{"formula": "Ca3Ga4Si2", "sg": "C2/m, No. 12", "xc": "GAM", "remark": "doubtful: it includes the strain energy of another functional's geometry", "formation energy [eV atom⁻¹]": -0.14}
{"formula": "Sc2Pt2Al", "sg": "Immm, No. 71", "xc": "PET-OMat-S (machine-learned potential)", "remark": "without LO-TO splitting", "highest optical phonon frequency at Γ [cm^-1]": 357}
{"formula": "FeOCl", "sg": "P2/c, No. 13", "xc": "rVV10+SOC", "remark": "doubtful: the gap is so narrow that the bands may be crossed or inverted", "calculated bandgap [eV]": 0.11, "measured": "FeOCl (Pmmn): band gap 1.9 eV"}
{"formula": "C26H8F4N4S2", "sg": "P21/c, No. 14", "case": "at 1 GPa", "xc": "r²SCAN+D3(BJ)", "remark": "doubtful", "m_e* [m_0]": 1.58}
{"formula": "PbLaZnNbO6", "sg": "R3, No. 146", "xc": "PBEsol", "D_calc [g/cm³]": 7.747, "average nearest-neighbor distance [angstrom]": 2.078, "a [angstrom]": 5.681, "c lattice constant [angstrom]": 13.81, "average Pb-site bond length (12 nearest neighbors) [angstrom]": 2.868}
{"formula": "Ca3Ga3Si2SbO14", "sg": "P321, No. 150", "case": "+1.5% biaxial strain in the (0001) plane", "xc": "HSE06", "calculated direct band gap [eV]": 5.525, "directional harmonic mean hole mass ⟨1/m_h*⟩⁻¹ [m_0]": 3.476, "strain energy per atom [meV/atom]": 3.090, "average in-plane normal stress (+ tensile, − compressive) [GPa]": 2.652}
{"formula": "MgCoIrSn", "sg": "F-43m", "case": "+1.5% biaxial strain in the (110) plane", "xc": "PBEsol", "atomic volume [Å³/atom]": 15.0}
{"formula": "Sr4N2FI", "sg": "R-3m, No. 166", "xc": "HSE06", "calculated direct band gap [eV]": 2.701}
{"formula": "TaS2", "case": "sheet, +1.2% uniaxial strain in its plane, at right angles to a shortest lattice vector", "xc": "r²SCAN", "near-Fermi-level density of states (DOS, window half-width ≈ 0.2 eV) [states/eV per atom]": 0.776, "strain energy per atom [meV/atom]": 1.592, "σ_2D (uniaxial, tensile positive) [N/m]": 1.348}
{"formula": "BaRhO6Br", "sg": "P312, No. 149", "xc": "HSE06", "atomic volume [Å³/atom]": 14.2}
{"formula": "C4H12Si", "sg": "Pnma, No. 62", "case": "at 8 GPa", "xc": "LDA", "m_e* [m_0]": 0.59}
{"formula": "Ti2VAu", "sg": "P42/mmc, No. 131", "xc": "r²SCAN", "a [angstrom]": 5.004, "c lattice constant [angstrom]": 4.983, "D_calc [g/cm³]": 9.148, "average nearest-neighbor distance [angstrom]": 2.551, "minimum distance from Au to any other atom [angstrom]": 2.780}
{"formula": "TiPt8", "sg": "I4/mmm, No. 139", "case": "+0.5% uniaxial strain along [001]", "xc": "r²SCAN", "average transverse strain [%]": -0.198}
{"formula": "HfNbLiCuSn4", "sg": "Pmm2, No. 25", "xc": "r²SCAN-L", "near-Fermi-level density of states (DOS, window half-width ≈ 0.2 eV) [states/eV per atom]": 0.251}
{"formula": "SnB2TiO6", "sg": "R-3, No. 148", "xc": "HSE06", "calculated bandgap [eV]": 3.15}
{"formula": "CsKO2", "sg": "C2/c", "xc": "r²SCAN", "calculated bandgap [eV]": 2.54}
{"formula": "LiSb3O4Br2", "sg": "Amm2", "case": "+1% biaxial strain in the (100) plane", "xc": "HSE06", "calculated direct band gap [eV]": 3.404, "directional harmonic mean hole mass ⟨1/m_h*⟩⁻¹ [m_0]": 0.909, "strain energy per atom [meV/atom]": 1.279, "average in-plane normal stress (+ tensile, − compressive) [GPa]": 1.129}
{"formula": "Pb3HgS4", "sg": "P4/mmm, No. 123", "xc": "r²SCAN", "atomic volume [Å³/atom]": 25.4}
{"formula": "Ge4SeTe3", "sg": "Pm, No. 6", "case": "+1.6% uniaxial strain along [100], other dimensions held", "xc": "r²SCAN", "calculated direct band gap [eV]": 0.544}
{"formula": "CrSn2", "sg": "P6222, No. 180", "xc": "r²SCAN", "remark": "doubtful", "atomic volume [Å³/atom]": 22.5, "measured": "CrSn2 (Fddd): volume 19.68 Å³/atom (diffraction)"}
{"formula": "Cs2HAuI6", "sg": "I4/mmm, No. 139", "xc": "MS-PBEl", "remark": "doubtful: it includes the strain energy of another functional's geometry", "formation energy [eV atom⁻¹]": -0.74}
{"formula": "LiMgPtSb", "sg": "F-43m, No. 216", "xc": "BLYP", "formation energy [eV atom⁻¹]": -0.61}
{"formula": "BaLaN", "sg": "P4/nmm, No. 129", "xc": "PBEsol", "atomic volume [Å³/atom]": 30.1}
{"formula": "Ag2SnSbSe4", "sg": "P2/m, No. 10", "xc": "PET-OMat-S (machine-learned potential)", "remark": "without LO-TO splitting", "highest optical phonon frequency at Γ [cm^-1]": 162}
{"formula": "CrTi2NbN4", "sg": "I-4m2", "xc": "r²SCAN", "a [angstrom]": 4.280, "c lattice constant [angstrom]": 8.545, "D_calc [g/cm³]": 6.295, "average nearest-neighbor distance [angstrom]": 2.102}
{"formula": "HfMoSi", "sg": "P-62m, No. 189", "xc": "r²SCAN", "formation energy [eV atom⁻¹]": -0.66}
{"formula": "Ru6Pd5Ni", "sg": "Immm, No. 71", "xc": "PET-OMat-S (machine-learned potential)", "Hill shear modulus [GPa]": 111.2, "E_VRH [GPa]": 287.4, "Voigt-Reuss-Hill Poisson ratio ν_VRH": 0.292, "polycrystalline P-wave velocity [km s⁻¹]": 5.678, "transverse elastic wave velocity in the polycrystal [km s⁻¹]": 3.077, "elastic-constant Debye temperature T_D [K]": 423.1}
{"formula": "Ba2Mg2PBiO", "sg": "Cm", "xc": "r²SCAN", "remark": "doubtful", "directional harmonic mean hole mass ⟨1/m_h*⟩⁻¹ [m_0]": 0.355}
{"formula": "Hf2ZrCo", "sg": "Cmc21", "case": "-2.4% uniaxial strain along [100], other dimensions held", "xc": "HISS", "calculated bandgap [eV]": 0.00}
{"formula": "C8H7BrO2", "sg": "P-1, No. 2", "case": "+1% biaxial strain in the (001) plane", "xc": "HSE06+D3(BJ)", "m_e* [m_0]": 6.27}
{"formula": "FeCu2", "sg": "Fmmm, No. 69", "case": "-0.75% biaxial strain in the (001) plane", "xc": "PBEsol", "remark": "not the ground state", "a [angstrom]": 3.454, "lattice parameter b [angstrom]": 3.492, "c lattice constant [angstrom]": 11.12, "D_calc [g/cm³]": 9.063, "average nearest-neighbor distance [angstrom]": 2.456, "min. Cu–1NN distance [angstrom]": 2.456}
{"formula": "SnGeSSe3", "sg": "P21/m, No. 11", "xc": "rev-vdW-DF2", "formation energy [eV atom⁻¹]": -0.27}